Calculated properties

r2SCAN predicts that orthorhombic Ga8Si in #64 has an E_f of 0.07 eV/atom. HSE06 predicts that cubic Rb3VS4 in #217 has a theoretical min. direct gap of 2.61 eV and a theoretical E_g (with SOC) of 2.60 eV. r2SCAN gives Y8Si in P-3m1 (remark: the magnetic order is undecided) a maximum local magnetic moment of 0.34 μB, a saturation magnetization of 0.01 T, an absolute value of the spin polarization at E_F of 20 % and an energy by which FM order is favored over the best competing order of -1 meV per magnetic atom. r2SCAN predicts that monoclinic Li2MgCdHfO5 in #8 has an E_f of -2.60 eV/atom. HSE06 fit to orders gives rhombohedral Mn6TeO12 in #148 (transition: Curie) a mean-field T_C from exchange constants fitted to HSE06 energies of magnetic configurations of 173 K, a Weiss temperature θ from exchange constants fitted to HSE06 spin-configuration energies of 173 K, a HSE06 spin-wave bandwidth from exchange constants fitted to magnetic orderings of 44 meV and a spin-wave stiffness constant from a fit to HSE06 energies of magnetic configurations of 16 meV Å². r2SCAN predicts that tetragonal Ca2NiN2 in #139 has a maximum local magnetic moment of 1.09 μB, a saturation magnetization of 0.00 T and an energy by which FM order is favored over the best competing order of -61.5 meV per magnetic atom. r2SCAN gives tetragonal Co3Cu4 in #139 a theoretical band gap E_g of 0.00 eV. r2SCAN+rVV10 gives triclinic CuZrSbO5 in #1 (remark: the magnetic order is undecided) a net magnetic moment μ of 0.00 Bohr magnetons per atom. r2SCAN gives SrRu2S5 in Pca21 an E_f of -0.98 eV/atom. r2SCAN+rVV10 gives In2HfGeTe6 in R3 a net magnetic moment μ of 0.00 Bohr magnetons per atom. r2SCAN+rVV10 gives monoclinic Ti2Ni3As4 in #6 (remark: the magnetic order is undecided) a maximum local magnetic moment of 0.08 μB, a saturation magnetization of 0.01 T, an absolute value of the spin polarization at E_F of 0.00 % and an energy by which FM order is favored over the best competing order of 0.0 meV per magnetic atom. r2SCAN+rVV10 gives the (110) surface plane of tetragonal Cu3ZnTe4 in #121 a surface energy γ of 0.46 J m-2. r2SCAN gives tetragonal Mn3TiN3 in #123 a mean atomic volume of 10.2 Å^3/atom. r2SCAN+rVV10 gives monoclinic Be3Sb2P4 in #11 a mean atomic volume of 19.1 Å^3/atom. r2SCAN+U predicts that ordered spinel lithium pentaferrite has an E_f of -1.79 eV/atom. r2SCAN gives tetragonal Ta4N in #139 a net magnetic moment μ of 0.00 Bohr magnetons per atom. r2SCAN+rVV10 predicts that hexagonal trifluoroborane (BF3) in #176 has a theoretical min. direct gap of 9.59 eV. r2SCAN predicts that Ni8Ga7Ge in R3 has a mean atomic volume of 12.2 Å^3/atom. r2SCAN with spin-orbit coupling in second variation gives CoCr3Te6 in P-31m a μ_orb of the most magnetic atom (r2SCAN) of 0.002 μB. r2SCAN predicts that monoclinic Ca3RuO5 in #4 has a theoretical min. direct gap of 0.21 eV. r2SCAN+rVV10 predicts that tetragonal CrRuO5 in #85 has a maximum local magnetic moment of 0.59 μB, a saturation magnetization of 0.00 T and an energy by which FM order is favored over the best competing order of -64 meV per magnetic atom. HSE06 gives monoclinic CsCuHfS3 in #11 a theoretical band gap E_g of 1.48 eV. When CsCuHfS3 (Cmcm) is measured, the band gap is 1.7 eV (powder, diffuse reflectance). r2SCAN+rVV10 predicts that orthorhombic Sr2ZnSiS5 in #61 has a mean atomic volume of 22.7 Å^3/atom. r2SCAN+rVV10 predicts that monoclinic La2FeRhTe6 in #14 has a maximum local magnetic moment of 3.18 μB, a saturation magnetization of 0.14 T, an absolute value of the spin polarization at E_F of 47 % and an energy by which FM order is favored over the best competing order of 5 meV per magnetic atom. PBEsol gives Heusler Au2MnIn a mean atomic volume of 17.3 Å^3/atom. r2SCAN gives monoclinic GeSiON2 in #8 an E_f of -1.24 eV/atom. r2SCAN+rVV10 gives monoclinic OsSb2O7 in #9 a mean atomic volume of 11.6 Å^3/atom. r2SCAN predicts that trigonal YGePo in #164 has a compression modulus of 26 GPa. r2SCAN+rVV10 gives the (0001) surface of 1T-NiTe2 in P-3m1 (no spin) a surface energy γ of 0.32 J m-2. r2SCAN+rVV10 predicts that Zr2As2Te in Immm has a mean atomic volume of 22.4 Å^3/atom. r2SCAN gives rhombohedral LiMgH3 in #161 a weight fraction released as H2 in the first step of 5.88 %. r2SCAN predicts that orthorhombic Nb3GaGe in #26 has a net magnetic moment μ of 0.00 Bohr magnetons per atom.